BaNiO2 (Cmcm): theory against experiment

Volume. Calculations give 15.26 Å³/atom with GGA-PBEsol, 15.43 Å³/atom with r2SCAN+rVV10, 16.09 Å³/atom with GGA-PBE, 15.65 Å³/atom with TPSSh, 16.18 Å³/atom with PBE+U, 15.73 Å³/atom with HSE06 hybrid DFT, 15.45 Å³/atom with r2SCAN+U+rVV10, 15.7 Å³/atom with r2SCAN+U, 16.64 Å³/atom with MACE-MPA-0 (machine-learned potential), 14.77 Å³/atom with DFT-LDA, 15.62 Å³/atom with PET-MAD-S 1.6 (machine-learned potential), 16.3 Å³/atom with PET-OMat-S (machine-learned potential) and 15.68 Å³/atom with r2SCAN meta-GGA. In the lab it is 15.66 Å³/atom (diffraction) and 15.58 Å³/atom (diffraction).